* monoclinic CoAl (cobalt monoaluminide) (P2/m): DFT-PBE density of states N(E) averaged over approximately E_F ± 0.2 eV 0.664 states/eV per atom, degree of spin polarisation around E_F -18.87 %, largest atomic spin magnetic moment 0.744 μ_B
* trigonal indium telluride InTe2 (P-3m1), -2% isotropic strain within the (001) plane: PW91 density of states N(E) averaged over approximately E_F ± 0.2 eV 0.622 states/eV per atom, strain energy 4.914 meV atom⁻¹, average in-plane stress (tensile positive) -1.397 GPa
* Ta2WRu (P4/mmm), +1.5% uniaxial strain along [110]: DFT-PBEsol density of states N(E) averaged over approximately E_F ± 0.2 eV 0.448 states/eV per atom, strain energy 3.024 meV atom⁻¹, uniaxial stress (+ tensile, − compressive) 4.050 GPa
* monoclinic Pd3PtSiGe3 (Pm): vdW-DF2 density of states N(E) averaged over approximately E_F ± 0.2 eV 0.375 states/eV per atom
* monoclinic intermetallic WMo2 (C2/m), +3.6% shear deformation between [010] and [001]: DFT-PBEsol density of states N(E) averaged over approximately E_F ± 0.2 eV 0.552 states/eV per atom, strain energy 9.704 meV atom⁻¹, σ_shear 5.421 GPa
* Cu (Fm-3m): DFT-PBE density of states N(E) averaged over approximately E_F ± 0.2 eV 0.304 states/eV per atom, Fermi velocity averaged over the Fermi surface 10.91 10⁵ m/s, G_Hill 50.55 GPa, modulus of elasticity (Hill average) 135.3 GPa, elastic tensor component C11 174.4 GPa, elastic tensor component C44 78.29 GPa; vs measured: shear modulus 45 GPa (291 K), Young's modulus 117 GPa (bulk material), C11 170 GPa (single crystal, 300 K, ultrasonic pulse-echo), C44 75.1 GPa (fcc, single crystal, 298 K)
* tetragonal strontium ruthenium tin oxide Sr2RuSnO6 (I4/m): revPBE density of states N(E) averaged over approximately E_F ± 0.2 eV 0.487 states/eV per atom, degree of spin polarisation around E_F -99.96 %, largest atomic spin magnetic moment 1.248 μ_B
* tetragonal CrLaO2S (P4/mmm): DFT-PBE (remark: not the ground state) density of states N(E) averaged over approximately E_F ± 0.2 eV 0.357 states/eV per atom, degree of spin polarisation around E_F 91.90 %
* Ge3Si3C2 (P3m1): DFT-PBE density of states N(E) averaged over approximately E_F ± 0.2 eV 0.194 states/eV per atom
* tetragonal intermetallic Hf2Au (I4/mmm): revTPSS density of states N(E) averaged over approximately E_F ± 0.2 eV 0.354 states/eV per atom, Fermi velocity averaged over the Fermi surface 4.981 10⁵ m/s
* rock-salt LaAs (Fm-3m), -3.6% biaxial strain in the (001) plane, other dimensions held: DFT-PBE (remark: doubtful) density of states N(E) averaged over approximately E_F ± 0.2 eV 0.119 states/eV per atom
* HfTiGe2 (Pmma), +3% biaxial strain in the (001) plane: DFT-PBE density of states N(E) averaged over approximately E_F ± 0.2 eV 0.474 states/eV per atom